| Compound | Space group | System | Functional | Remark | Result | lab value |
|---|---|---|---|---|---|---|
| hafnium selenide HfSe2 | - | neutral point defect v_Hf in a sheet, 36 atoms/cell | HSE06 | doubtful: a hybrid seldom loses a moment, so this one has probably kept a false state from its start | calculated max. energy gap near EF 1.140 eV; calculated HOMO-LUMO energy gap ΔEHL 0.000 eV; cell spin magnetic moment 0.000 μB; highest spin moment of any atom 0.000 μB | - |
| GaAl2As2P (010) surface | Cm, No. 8 | 8.0 Å thin film | MS2 | - | E_vac − E_VBM 5.6 eV | - |
| ordered Mg0.8Zn0.2O (100) surface | C2/m, No. 12 | 8.6 Å thin film | PBEsol | - | conduction band minimum below the vacuum level 4.3 eV | - |
| AlSb | F-43m | (110) surface, 17.4 Å film | PBEsol | - | conduction band minimum below the vacuum level 4.3 eV | electron affinity 3.6 eV ((110) face, photoelectric threshold minus the band gap) |
| palladium indium antimonide Pd2InSb | Pmma, No. 51 | (100) surface, 10.5 Å thin film | r²SCAN | doubtful: it includes the strain energy of another functional's geometry | γ_surf 0.6 J/m² | - |
| ordered Ta0.5Nb0.5C | R-3m, No. 166 | - | WC | - | electronic density of states near the Fermi level (within about 0.4 eV) 0.343 states/eV per atom | - |
| HfNiGeSi (100) surface | Pmn2_1, No. 31 | 3.9 Å thin film | PBEsol | - | work function 4.5 eV | - |
| strontium copper oxide Sr2CuO3 | Immm, No. 71 | point defect Y_Sr, dopant: Y, 25% | PBE | doubtful | electronic density of states near the Fermi level (within about 0.4 eV) 0.249 states/eV per atom | - |
| Hf5VC2N4 | Cm, No. 8 | point defect Ta_Hf (site 3 of 5), 1 out of 15 | HSE06 | - | cell spin magnetic moment 3.833 μB; highest spin moment of any atom 1.663 μB | - |
| NaCoZr2F11 | C2/m | O substituting for F (site 5 of 5), 9.09% O | revTPSS | - | cell spin magnetic moment 4 μB; highest spin moment of any atom 3.103 μB | - |
| BSbO4 | I4_1/amd, No. 141 | - | HSE06@PBE | - | calculated minimum direct band gap 3.594 eV | - |
| potassium platinum silicide K2PtSi2 | P-3m1, No. 164 | (11-20) surface, 5.7 Å thin film | r²SCAN | doubtful: the cells may differ in a second way, such as a distortion that only some of them made, so their differences needn't come from the stated change | calculated VBM–CBM gap 0.5 eV | - |
| InCr3O4Cl4 | Pmm2, No. 25 | two-dimensional crystal, 2 monolayers | r2SCAN+rVV10 | - | net magnetization 0.8 μ_B/atom | - |
| Hf3Zr4C2N5 | I4mm, No. 107 | - | PBE | - | electronic density of states near the Fermi level (within about 0.4 eV) 0.260 states/eV per atom | - |
| ordered Ge0.5Si2.5N4 | Pm, No. 6 | point defect C_N (site 2 of 8), dopant: C, 12.5% | PBE | - | calculated max. energy gap near EF 2.110 eV; calculated HOMO-LUMO energy gap ΔEHL 0.000 eV | - |
| MgSbSe3 | - | two-dimensional crystal | revPBE+D3(BJ) | - | E_vac − E_VBM 6.3 eV | - |
| Sn2GeSe6 | C2/m, No. 12 | - | PBE+D3(BJ) | - | cell volume per atom 25 Å^3/atom | - |
| Ga2AlSbAs2 (100) surface | I-4m2, No. 119 | 4.1 Å thin film | PBEsol | - | γ_surf 0.6 J/m² | - |
| InGaScAlO6 | R3, No. 146 | - | MACE-MPA-0 (machine-learned potential) | - | elastic tensor component C44 77.11 GPa; maximum zone-centre phonon frequency ω_max of the modelled cell 647.5 cm⁻¹; ΔE_mix vs. R3 InGaAl2O6 and R3 InGaSc2O6 2.708 meV atom⁻¹; Poisson's ratio νH in the Hill approximation 0.308; polycrystalline longitudinal sound velocity 7.353 km/s; polycrystalline transverse sound velocity 3.875 km/s | - |
| Au | - | (111)-oriented film, thickness ≈ 7 Å | PBEsol | - | lattice parameter along the a axis 2.902 Å; mean NN distance 2.875 Å; thickness between the outermost atoms 4.673 Å | - |
| α-GeTe (11-20) surface | R3m, No. 160 | 12.7 Å thin film | PBE | - | E_vac − E_VBM 4.8 eV | - |
| galena (PbS) | Fm-3m | (110) surface, 6.4 Å film | PW91 | - | work function 4.3 eV | PbS (Fm-3m): work function 4.8 eV |
| 2H-SnS2 | - | two-dimensional crystal, 2 monolayers | PBE+D3(BJ) | - | energy of cleavage 0.3 J/m² | - |
| Ba2SrSi6N2O12 | P3 | - | r2SCAN+rVV10 | doubtful: it includes the strain energy of another functional's geometry | ΔHf -3.0 eV/atom | - |